Computed values

Q: What does DFT (LDA) give for GaSbTa6 in Pm-3, no. 200?
A: The volume per atom is 17.2 Å³ per atom.

Task: estimate the DFT (r2SCAN) result for HgIn4SeTe2 in P2/m, no. 10 (at 2 GPa).
Answer: volume per atom 27.1 Å³ per atom

Task: estimate the CHGNet 0.3.0 (machine-learned potential) result for BaCa2O2SrTe2 in P3m1, no. 156 (+3.6% biaxial strain parallel to (0001)).
Answer: volume per atom 30.6 Å³ per atom

Q: What does SevenNet-0+D3(BJ) (machine-learned potential) give for FGeNSnSr6 in F-43m, no. 216?
A: The volume per atom is 27.3 Å³ per atom.

Task: estimate the HISS+SOC result for GaZr2 in I4/mcm, no. 140.
Answer: volume per atom 20.4 Å³ per atom
In experiments on it, the volume is 20.39 Å³/atom (diffraction).

Task: estimate the DFT (r2SCAN) result for InAlP2 in P3m1 (-1.5% uniaxial strain along [0001]).
Answer: volume per atom 22.8 Å³ per atom

Task: estimate the DFT (LDA) result for HSeTl in I4mm, no. 107.
Answer: volume per atom 22.5 Å³ per atom

Task: estimate the DFT-PBEsol result for Sn2Si5C in Cmm2.
Answer: volume per atom 20.2 Å³ per atom

Task: estimate the DFT (r2SCAN) result for GaGeKS4 in I-4, no. 82.
Answer: volume per atom 25.9 Å³ per atom

Q: What does hybrid DFT (HSE06) give for AgCo2Sc in P4/mmm, no. 123 (remark: doubtful: it relaxed to a cell whose proportions differ from the given one's by over 8%)?
A: The volume per atom is 15.8 Å³ per atom.

Q: What does DFT (r2SCAN) give for CdSc4Sn4Zn3 in Imm2, no. 44?
A: The volume per atom is 20.5 Å³ per atom.

Q: What does DFT-PBEsol give for Ca2Ga3SiY6 in I4mm, no. 107?
A: The volume per atom is 26.3 Å³ per atom.

Task: estimate the PET-MAD-S 1.6 (machine-learned potential) result for F6KRbZn2 in Fm-3m, no. 225.
Answer: volume per atom 13.5 Å³ per atom

Task: estimate the rev-vdW-DF2 result for alpha-iron disilicide (-0.8% biaxial strain parallel to (001)).
Answer: volume per atom 12.3 Å³ per atom
In the lab, unstrained FeSi2 (P4/mmm) shows a volume of 12.47 Å³/atom (diffraction).

Task: estimate the r²SCAN+rVV10 result for WTaAl10 in P312.
Answer: volume per atom 15.4 Å³ per atom

Q: What does DFT (LDA) give for ordered AlP0.75Sb0.25 in P3m1, no. 156?
A: The volume per atom is 21.9 Å³ per atom.

Q: What does r²SCAN+SOC give for CaP2Ru2 in Fmmm, no. 69?
A: The volume per atom is 16.1 Å³ per atom.

Task: estimate the PET-OMat-S (machine-learned potential) result for ordered AlP0.6Sb0.4 in I-4m2, no. 119.
Answer: volume per atom 24.3 Å³ per atom

Task: estimate the hybrid DFT (HSE06) result for BiClI5In2K in P1, no. 1.
Answer: volume per atom 46.4 Å³ per atom

Task: estimate the DFT (LDA) result for Ba3O2P2S6 in P-3m1, no. 164.
Answer: volume per atom 22.8 Å³ per atom

Q: What does DFT (LDA) give for NTaZr3 in Pm-3m, no. 221?
A: The volume per atom is 17.3 Å³ per atom.

Q: What does GAM give for PbSnSSe in P2/m?
A: The volume per atom is 29.7 Å³ per atom.

Q: What does DFT-PBEsol give for GaInO7Zn4 in P63/mmc, no. 194 (-2.4% biaxial strain parallel to (11-20))?
A: The volume per atom is 11.5 Å³ per atom.

Task: estimate the DFT-PBEsol result for MgZn3S4 in P3m1.
Answer: volume per atom 20.0 Å³ per atom